DFT results

Formula, Space group, Case, Method, Remark, Result, experiment
CuPtZr4, "Cmmm, No. 65", -, HSE06, -, density of states N(E) averaged over approximately E_F ± 0.2 eV 0.576 states/eV per atom, -
Co3VZn2, "P4/mmm, No. 123", -, PBEsol, -, volume per atom 11.3 Å^3/atom, -
Ta3Ru, Immm, -, WC, -, density of states N(E) averaged over approximately E_F ± 0.2 eV 0.557 states/eV per atom; average Fermi velocity 5.000 10⁵ m/s, -
hexagonal AlPdY, "P-62m, No. 189", -, r2SCAN, "doubtful: the average over energy may be far from the value at the Fermi level itself, and can even change the other way", density of states N(E) averaged over approximately E_F ± 0.2 eV 0.635 states/eV per atom, -
BaIr, "P6_3/mmc, No. 194", -, LDA, -, ΔH_f -0.15 eV/atom, -
HfV2Al3In, Fmm2, -, PBEsol, -, calculated energy gap 0.00 eV, -
C2Ti3, "P-3m1, No. 164", -, r2SCAN+SOC, -, volume per atom 12.1 Å^3/atom, -
AsCu3Mg2, "R-3m, No. 166", -, PBEsol+SOC, -, density of states N(E) averaged over approximately E_F ± 0.2 eV 0.266 states/eV per atom, -
Al2As3In2Sb, "P-4m2, No. 115", "+1.5% uniaxial strain along [001], other dimensions held", vdW-DF3-opt2, -, E_strain 1.333 meV atom⁻¹; σ_uniaxial (tensile > 0) 1.058 GPa, -
AuNTi3, "Pm-3m, No. 221", +3% biaxial strain in the (001) plane, HISS, "doubtful: the cells may be in different spin or electronic states, so their differences needn't come from the stated change", density of states N(E) averaged over approximately E_F ± 0.2 eV 0.199 states/eV per atom; degree of spin polarisation around E_F 0.83 %; maximum atom-resolved spin moment 0.671 Bohr magnetons; E_strain -26.31 meV atom⁻¹, -
AuIn2, "I4/mcm, No. 140", -, r2SCAN, -, volume per atom 22.2 Å^3/atom, AuIn2 (Fm-3m): volume 22.91 Å³/atom (diffraction)
Cl5Cs2STa, "I4mm, No. 107", -, HSE06+BSE, -, E_B of the lowest-lying direct exciton 2.061 eV; lowest bright exciton energy 2.352 eV, -